DFT results

trigonal TaWAl10 intermetallic [P312]
functional: DFT-r2SCAN
lattice constant a: 4.907 Å
lattice constant c: 8.902 Å
density: 5.678 g/cm³
mean distance to the nearest neighbour: 2.750 Å
shortest distance from Al to its first shell of neighbours: 2.737 Å
longest distance from Al to its first shell of neighbours: 2.862 Å

orthorhombic VPt2Si3 (vanadium platinum silicide) [Pmc21], biaxial ε∥ = +2.4%, (001) plane
functional: DFT-r2SCAN
lattice constant a: 3.558 Å
lattice constant b: 9.312 Å
lattice constant c: 5.350 Å
density: 9.844 g/cm³
mean distance to the nearest neighbour: 2.447 Å
shortest distance from Si to its first shell of neighbours: 2.388 Å

Pt3S2Se4 [C2/m], -0.8% uniaxial strain along [010]
functional: rev-vdW-DF2
lattice constant a: 12.10 Å
lattice constant b: 3.678 Å
lattice constant c: 8.186 Å
density: 8.852 g/cm³
mean distance to the nearest neighbour: 2.461 Å
shortest distance from S to its first shell of neighbours: 2.408 Å

monoclinic HfTiIr2Si4 (hafnium titanium iridium silicide) [Pm]
functional: DFT-r2SCAN
lattice constant a: 4.680 Å
lattice constant b: 3.879 Å
lattice constant c: 6.483 Å
density: 10.20 g/cm³
mean distance to the nearest neighbour: 2.415 Å
β of the conventional cell: 90.78 °

orthorhombic Ba2Fe4P3Br3 [Amm2], uniaxial strain ε = -3% along [100]
functional: DFT-PBEsol
lattice constant a: 5.020 Å
lattice constant b: 7.767 Å
lattice constant c: 13.49 Å
density: 5.245 g/cm³
mean distance to the nearest neighbour: 2.452 Å
shortest distance from P to its first shell of neighbours: 2.214 Å

orthorhombic CdB2CGe [Pmn21]
functional: DFT-PBEsol
lattice constant a: 2.827 Å
lattice constant b: 10.48 Å
lattice constant c: 4.615 Å
density: 5.309 g/cm³
mean distance to the nearest neighbour: 1.933 Å

hexagonal CdS (cadmium sulfide) [P63/mmc], biaxial ε∥ = +1%, (11-20) plane
functional: DFT-PBE
lattice constant a: 3.897 Å
lattice constant c: 6.537 Å
density: 5.640 g/cm³
mean distance to the nearest neighbour: 2.759 Å
shortest distance from Cd to its first shell of neighbours: 2.759 Å
longest distance from Cd to its first shell of neighbours: 2.795 Å
experimental value: unstrained CdS (phase not stated): density 4.82 g/cm³ (single crystal, hexagonal, class 6mm)

rhombohedral Ge3Si2 [R3m], biaxial ε∥ = -0.8%, (0001) plane
functional: DFT-PBE
lattice constant a: 3.950 Å
lattice constant c: 48.88 Å
density: 4.134 g/cm³
mean distance to the nearest neighbour: 2.414 Å
shortest distance from Ge to its first shell of neighbours: 2.418 Å
longest distance from Ge to its first shell of neighbours: 2.487 Å

monoclinic Sn2SiS4 [P21/c], uniaxial strain ε = +1.5% along [010]
functional: rev-vdW-DF2
lattice constant a: 8.176 Å
lattice constant b: 8.373 Å
lattice constant c: 11.13 Å
density: 3.847 g/cm³
mean distance to the nearest neighbour: 2.303 Å
shortest distance from Sn to its first shell of neighbours: 2.714 Å
experimental value: unstrained Sn2SiS4 (monoclinic, P21/c): density 3.869 g/cm³ (X-ray density)

trigonal NbWS3Te [P3m1], biaxial ε∥ = -1.5%, (0001) plane
functional: PBE+D3(BJ)
lattice constant a: 3.179 Å
lattice constant c: 12.88 Å
density: 7.375 g/cm³
mean distance to the nearest neighbour: 2.498 Å
shortest distance from Te to its first shell of neighbours: 2.893 Å
longest distance from Te to its first shell of neighbours: 2.893 Å

trigonal GaAlB2N4 [P3m1], external pressure of 2 GPa
functional: rev-vdW-DF2
lattice constant a: 2.747 Å
lattice constant c: 12.28 Å
density: 3.607 g/cm³
mean distance to the nearest neighbour: 1.689 Å
shortest distance from N to its first shell of neighbours: 1.587 Å
longest distance from N to its first shell of neighbours: 1.826 Å

monoclinic BaS2 (barium sulfide) [C2/c], biaxial ε∥ = +1%, (001) plane
functional: DFT-PBEsol
lattice constant a: 9.194 Å
lattice constant b: 4.744 Å
lattice constant c: 8.913 Å
density: 3.910 g/cm³
mean distance to the nearest neighbour: 2.447 Å
shortest distance from Ba to its first shell of neighbours: 3.113 Å
experimental value: BaS2 (C2/c): a = 9.299, b = 4.736, c = 8.993 Å (diffraction, on the paper's own axes); unstrained BaS2 (YbS2 type, C2/c): density 3.84 g/cm³ (single crystal, X-ray density, X-ray diffraction)